Calculated properties

| crystal | symmetry | method | result | expt. |
|---|---|---|---|---|
| Rb2SnBr2I2 | I4/mmm | AM05 | harmonic average of the effective mass of holes over crystal directions 0.151 m₀ | - |
| TiPtSi | P-62m | optPBE-vdW | formation energy -0.90 eV/atom | - |
| In7N2P5 | I-4m2 | LAK | formation energy -0.28 eV/atom | - |
| tetragonal yttrium sulfofluoride | - | r2SCAN meta-GGA | atomic volume 16.2 A^3/atom | YSF (P63/mmc): volume 19.88 Å³/atom (diffraction) |
| C8H22N2O20 | P-1 | rVV10 | distance from carbon to the furthest atom in its first coordination sphere 1.311 Å | - |
| PbMn2Cl6 | P-31m | DFT-LDA | harmonic average of the effective mass of holes over crystal directions 1.158 m₀; highest spin moment of any atom 4.255 μ_B; magnetocrystalline anisotropy energy (MAE, easy axis positive) -0.049 meV per atom; K_MCA (> 0 for an easy axis) -0.316 MJ/m³; local orbital moment on the most magnetic species 0.009 μ_B | - |
| Ag2P2S7 | C2/m | GGA-PBEsol | formation energy 0.06 eV/atom | - |
| Au4SrAs2 | R-3m | HSE06 hybrid DFT | calculated band gap 0.00 eV | - |